Computed values

1. monoclinic WAl4 (Cm): BLYP mean atomic volume 16.9 A^3/atom
2. rhombohedral bismuth triiodide (R-3): PBEsol mean atomic volume 43.2 A^3/atom; vs experimental value: volume 42.23 Å³/atom (diffraction)